Simulation summary

crystal  symmetry  case  functional  remark  result  lab value
alpha-Ta5Si3  -  -0.5% equibiaxial strain in (001)  DFT-PBE  -  electronic DOS in a window of about ±0.4 eV centered on the Fermi energy 0.352 states/eV per atom  -
Mg2LaPd9  R-3m  -  DFT-PBEsol  -  electronic DOS in a window of about ±0.4 eV centered on the Fermi energy 0.648 states/eV per atom  -
rutile WO2  P42/mnm  -  AM05  doubtful  electronic DOS in a window of about ±0.4 eV centered on the Fermi energy 0.241 states/eV per atom  -
half-Heusler MnPdSb  F-43m  ↑↓↑↓ spin stacking of (001) planes  SCAN  -  electronic DOS in a window of about ±0.4 eV centered on the Fermi energy 0.390 states/eV per atom; max. atomic spin moment ms 4.250 Bohr magnetons  MnPdSb (F-43m): ordered moment = 3.95 μB (for Mn, XMCD sum rules)
Pd5Hg  P3m1  +0.5% equibiaxial strain in (11-20)  optB88-vdW  doubtful  electronic DOS in a window of about ±0.4 eV centered on the Fermi energy 1.213 states/eV per atom  -
InSb5Al2N8  I-4m2  cell parameters taken from InGa5Al2N8  DFT-PBE  -  electronic DOS in a window of about ±0.4 eV centered on the Fermi energy 0.273 states/eV per atom  -
V2S2SeTe  P3m1  -  DFT (r2SCAN)  -  electronic DOS in a window of about ±0.4 eV centered on the Fermi energy 0.338 states/eV per atom; near-EF spin polarization -30.77 %; max. atomic spin moment ms 0.999 Bohr magnetons  -
TiNi4As2  P4_2/mnm  +3% uniaxial strain parallel to [110]  DFT-PBEsol  -  electronic DOS in a window of about ±0.4 eV centered on the Fermi energy 0.823 states/eV per atom; strain energy per atom 5.466 meV per atom; uniaxial normal stress (compression negative) 4.586 GPa  -
ReMoO6  Cmmm  -  DFT (r2SCAN)  doubtful  electronic DOS in a window of about ±0.4 eV centered on the Fermi energy 0.210 states/eV per atom  -
HfSiC2  P3m1  cell parameters taken from GeSiC2  DFT-PBEsol  -  electronic DOS in a window of about ±0.4 eV centered on the Fermi energy 0.389 states/eV per atom  -
ordered PtGe0.5Si0.5  P2_1/c  cell parameters taken from Ni2GeSi  WC  -  electronic DOS in a window of about ±0.4 eV centered on the Fermi energy 0.221 states/eV per atom  -
RuFe2Pd  P4/mmm  -  DFT-PBEsol  doubtful  electronic DOS in a window of about ±0.4 eV centered on the Fermi energy 1.264 states/eV per atom; max. atomic spin moment ms 2.824 Bohr magnetons  -
rock salt InN  -  NaCl-type starting structure  DFT-PBE  -  electronic DOS in a window of about ±0.4 eV centered on the Fermi energy 0.037 states/eV per atom; energy relative to zinc blende 208.5 meV per atom  -
In3Al3N5P  P3m1  cell parameters taken from Ga3Al3N5P  DFT-PBE  -  electronic DOS in a window of about ±0.4 eV centered on the Fermi energy 0.092 states/eV per atom  -
MnFeAs  P4/nmm  -  DFT-PBE  -  electronic DOS in a window of about ±0.4 eV centered on the Fermi energy 0.758 states/eV per atom; max. atomic spin moment ms 3.040 Bohr magnetons  ordered moment = 3.6 μB (tetragonal, for Mn, 290 K)
NbCr4MoC6  P-6m2  -  DFT-PBE  -  electronic DOS in a window of about ±0.4 eV centered on the Fermi energy 0.433 states/eV per atom  -